ZnAl6SnN8 [Pm], O_N (site 4 of 6), sublattice concentration 1/16
functional: DFT (PBE)
a-axis lattice constant: 5.180 angstrom
b: 6.355 angstrom
lattice parameter c: 5.579 angstrom
average distance from the dopant site to its 4 nearest neighbors: 2.044 angstrom
ΔV/V (per-atom volumes): 0.655 %

Ga5AlN6 [P31m]
functional: r2SCAN meta-GGA
a-axis lattice constant: 5.497 angstrom
lattice parameter c: 5.161 angstrom
calculated density: 5.651 g/cc
average distance from each atom to its closest neighbor: 1.923 angstrom
shortest interatomic distance d_min: 1.888 angstrom

LiIO3 [P3], Sn substituting for I, 1 in 6
functional: r2SCAN meta-GGA
a-axis lattice constant: 5.330 angstrom
lattice parameter c: 4.841 angstrom
average distance from the dopant site to its 3 nearest neighbors: 2.031 angstrom
ΔV/V (per-atom volumes): -9.523 %

AgInBr4 [P2_1/c]
functional: PBEsol+D3(BJ)
directionally averaged hole effective mass (harmonic mean): 0.974 m0

LiCl [Immm], V_Cl^{0}, 32-atom simulation cell, +1.6% equibiaxial strain parallel to (110)
functional: HSE06@PBE
theoretical width of the largest electronic gap close to EF: 4.644 eV
theoretical energy gap between occupied and unoccupied states: 1.536 eV
total magnetization of the cell: 1 Bohr magnetons
largest local spin magnetic moment μ_spin: 0.014 Bohr magnetons
measured: undoped LiCl (Fm-3m): band gap = 9.4 eV

(100) rutile CrO2 surface, 8.8 Å thick
functional: DFT (PBEsol)
work function: 6.01 eV

In, (111) film, about 10 Å thick, with Mg for the outermost In
functional: PBEsol+D3
remark: doubtful
density of states N(E) averaged over approximately EF ± 0.2 eV: 0.371 states/eV per atom

(001) IrTe2 surface [C2/m], 8.8 Å thick
functional: DFT (PBE)
work function: 4.46 eV
measured: IrTe2 (P-3m1): work function = 5.3 eV (single crystal, (001) face, 298 K, photoemission secondary-electron edge)

(10-10) Ti2NbAl3 surface [P-3m1], 7.8 Å thick
functional: DFT (PBEsol)
average distance from each atom to its closest neighbor: 2.651 angstrom
distance between the top and bottom atomic planes of the slab: 6.649 angstrom
shortest interatomic distance d_min: 2.605 angstrom

(100) W3Mo2 surface [C2/m], 10.6 Å thick
functional: DFT (PBEsol)
work function: 4.22 eV

CoCu2Ti [P4mm], (110) surface, 4.3 Å film
functional: DFT (PBE)
density of states N(E) averaged over approximately EF ± 0.2 eV: 0.633 states/eV per atom

pyrite-type PdSe2
functional: DFT-LDA
density of states N(E) averaged over approximately EF ± 0.4 eV: 0.561 states/eV per atom

In2SeS [P3m1], sheet, 4 layers
functional: PBE+D3
theoretical energy gap: 0.84 eV

HfZr3O8 [Pmm2], V_O^{0} (site 4 of 6), 24-atom simulation cell, with respect to the elemental phases
functional: MACE-MPA-0 (machine-learned potential)
formation energy: 5.73 eV

(10-10) Li2HCl surface [R-3m], 3.8 Å thick
functional: PBE+D3(BJ)
ionisation energy: 5.26 eV

CdZn2SSe2 [P3m1]
functional: PBE+D3(BJ)
theoretical energy gap: 1.23 eV